Computed values

## rock-salt TaC (space group Fm-3m)
MS2 results
cell volume per atom: 11.0 A^3/atom
measured: volume = 11.04 Å³/atom (diffraction)

## ScZnAlO4 (space group R3m, No. 160), +1% biaxial strain in the (0001) plane
rigid-ion Morse (force field) results
cell volume per atom: 10.8 A^3/atom

## LaScAl2O6 (space group P4/mmm, No. 123)
PET-OMat-S (machine-learned potential) results
cell volume per atom: 10.4 A^3/atom

## W3NbS4Te4 (space group P3m1, No. 156)
PBE+D3(BJ) results
cell volume per atom: 20.8 A^3/atom

## PdNi2 (space group P63/mmc, No. 194)
PET-OMat-S (machine-learned potential) results
cell volume per atom: 12.7 A^3/atom

## Ni3Al (space group Fm-3m), at 6 GPa
WC results
cell volume per atom: 10.8 A^3/atom

## Cd2SeTe (space group R-3m, No. 166)
PET-OMat-S (machine-learned potential) results
cell volume per atom: 26.3 A^3/atom

## C5Si3 (space group P3m1, No. 156), at 2 GPa
PET-MAD-S 1.6 (machine-learned potential) results
cell volume per atom: 9.0 A^3/atom

## AgCu2Sn (space group Pmm2, No. 25)
DFT-PBE results
cell volume per atom: 16.6 A^3/atom

## HfTiSi4 (space group Amm2)
PET-OMAD-S (machine-learned potential) results
cell volume per atom: 14.9 A^3/atom

## palladium, at 3 GPa
MEAM (force field) results
cell volume per atom: 14.5 A^3/atom
measured: Pd (Fm-3m) at ambient pressure: volume = 14.75 Å³/atom (diffraction)

## T-yttrium tantalate
DFT-PBEsol results
cell volume per atom: 12.1 A^3/atom
measured: YTaO4 (P2/c): volume = 12.22 Å³/atom (diffraction)

## La2Zn3Sb4 (space group P-43m), at 1 GPa
SevenNet-l3i5 (machine-learned potential) results
cell volume per atom: 35.6 A^3/atom

## Hf2Zr3Ga (space group P-6m2, No. 187)
DFT-PBEsol results
cell volume per atom: 21.2 A^3/atom

## Ba3ZrTi2O9 (space group P4mm, No. 99), -1.2% uniaxial strain along [100]
PET-OMat-S (machine-learned potential) results
cell volume per atom: 13.9 A^3/atom

## LuRhCo (space group Imma, No. 74), -3% biaxial strain in the (001) plane
DFT-PBEsol results
cell volume per atom: 14.9 A^3/atom

## GaAl3N4 (space group Cc)
SevenNet-0 (machine-learned potential) results
cell volume per atom: 10.9 A^3/atom

## phosphorus triiodide (space group P63, No. 173)
rev-vdW-DF2 results
cell volume per atom: 38.4 A^3/atom

## Pt2NCl (space group P-4m2), -1.6% biaxial strain in the (001) plane
PET-OMat-S (machine-learned potential) results
cell volume per atom: 15.5 A^3/atom

## YZrPt4 (space group F-43m, No. 216), at 10 GPa
optB86b-vdW results
cell volume per atom: 17.2 A^3/atom

## Cd3ZnTe4 (space group P-43m, No. 215)
Stillinger-Weber (force field) results
cell volume per atom: 32.5 A^3/atom

## TiCrC2 (space group R-3m, No. 166)
SevenNet-0 (machine-learned potential) results
cell volume per atom: 9.2 A^3/atom

## Na2TlScBr6 (space group Fm-3m), at 8 GPa
CHGNet 0.3.0 (machine-learned potential) results
cell volume per atom: 29.1 A^3/atom

## zinc-blende InP (space group F-43m), -0.75% uniaxial strain along [110]
DFT-r2SCAN results
cell volume per atom: 25.6 A^3/atom
measured: unstrained InP (F-43m): volume = 25.03 Å³/atom (diffraction)

## Ba4Bi3 (space group I-43d)
DFT-PBEsol results
cell volume per atom: 41.1 A^3/atom
measured: volume = 41.94 Å³/atom (diffraction)

## LuLaRu6Si4 (space group P6/mmm, No. 191), at 1.5 GPa
DFT-r2SCAN results
cell volume per atom: 16.1 A^3/atom

## Al2Ga3N5 (space group R3m, No. 160)
DFT (LDA) results
cell volume per atom: 10.8 A^3/atom

## SnGeO4 (space group Pnc2, No. 30)
DFT-PBEsol results
cell volume per atom: 10.6 A^3/atom

## GdCuSb2 (space group P4/nmm, No. 129), -1% biaxial strain in the (100) plane
DFT-PBE results
cell volume per atom: 23.1 A^3/atom

## HfZrN2 (space group P4/mmm, No. 123), +0.8% biaxial strain in the (001) plane
DFT-r2SCAN results
cell volume per atom: 11.9 A^3/atom

## γ-titanium monohydride (space group P42/mmc, No. 131), at 5 GPa
PET-OMat-S (machine-learned potential) results
cell volume per atom: 9.7 A^3/atom

## PtZnSi2 (space group P-3m1, No. 164)
DFT (LDA) results
cell volume per atom: 16.2 A^3/atom